We ran PW91 on YMn6Sn6 [P6/mmm] (+2.4% uniaxial strain along [0001], other dimensions held) and found that its electronic density of states near the Fermi level (within about 0.4 eV) is 0.622 states/eV per atom, its DOS spin polarization near E_F is -19.39 % and its largest on-site spin moment is 2.408 μB. In the lab, unstrained YMn6Sn6 (P6/mmm) shows an ordered moment of 2.26 μB (single crystal, for Mn, 3 K, saturation magnetization per Mn).
When monoclinic Co₃TaAl₂ [Cm] is calculated with PBEsol, the electronic density of states near the Fermi level (within about 0.4 eV) is 0.986 states/eV per atom, the DOS spin polarization near E_F is -7.35 % and the largest on-site spin moment is 0.359 μB.
We ran PBE on CoSi [Pnma] and found that its electronic density of states near the Fermi level (within about 0.4 eV) is 0.501 states/eV per atom, its DOS spin polarization near E_F is -12.78 % and its largest on-site spin moment is 0.292 μB.
When HfWO4 [Pmn21] (+2.4% biaxial strain in the (001) plane, other dimensions held) is calculated with PBE, the electronic density of states near the Fermi level (within about 0.4 eV) is 0.408 states/eV per atom and the ⟨σ_∥⟩ (tension positive) is 10.81 GPa.
We ran PBE on trigonal NbTiCrN₃ [P3m1] (-3% biaxial strain in the (0001) plane) (remark: doubtful) and found that its electronic density of states near the Fermi level (within about 0.4 eV) is 0.445 states/eV per atom and its E(ε) − E(0) is 27.34 meV atom⁻¹.
When monoclinic Co₂NiAs₂Cl₂ [Cm] (+2.25% shear strain between [010] and [001]) is calculated with PBE, the electronic density of states near the Fermi level (within about 0.4 eV) is 0.681 states/eV per atom, the E(ε) − E(0) is 0.778 meV atom⁻¹ and the τ_shear is 0.636 GPa.
We ran SCAN on YCrO4 [I41/a] and found that its electronic density of states near the Fermi level (within about 0.4 eV) is 0.236 states/eV per atom, its DOS spin polarization near E_F is 99.99 % and its largest on-site spin moment is 1.001 μB.
When Ru7B3 [P63mc] (+2% biaxial strain in the (10-10) plane) is calculated with PBEsol, the electronic density of states near the Fermi level (within about 0.4 eV) is 0.900 states/eV per atom, the E(ε) − E(0) is 13.30 meV atom⁻¹ and the ⟨σ_∥⟩ (tension positive) is 9.351 GPa.
We ran PBE on monoclinic V₂TiWO₈ [Pm] (+3.6% shear strain between [010] and [001]) and found that its electronic density of states near the Fermi level (within about 0.4 eV) is 0.388 states/eV per atom, its DOS spin polarization near E_F is 69.42 %, its largest on-site spin moment is 1.543 μB, its E(ε) − E(0) is 4.522 meV atom⁻¹ and its τ_shear is 3.752 GPa.
We ran PBEsol on β-pyrochlore W₂CsO₆ (+3% biaxial strain in the (001) plane) (remark: doubtful: the average over energy may be far from the value at the Fermi level itself, and can even change the other way) and found that its electronic density of states near the Fermi level (within about 0.4 eV) is 0.504 states/eV per atom.
When VNbC2 [R-3m] is calculated with PBE, the electronic density of states near the Fermi level (within about 0.4 eV) is 0.468 states/eV per atom.
When hcp Ni [P63/mmc] (spins ferromagnetic) is calculated with vdW-DF-cx, the electronic density of states near the Fermi level (within about 0.4 eV) is 1.707 states/eV per atom, the DOS spin polarization near E_F is -70.42 % and the largest on-site spin moment is 0.644 μB. Experiment gives Ni (fcc, Fm-3m) an ordered moment of 0.6 μB (for Ni, 0 K, neutron diffraction).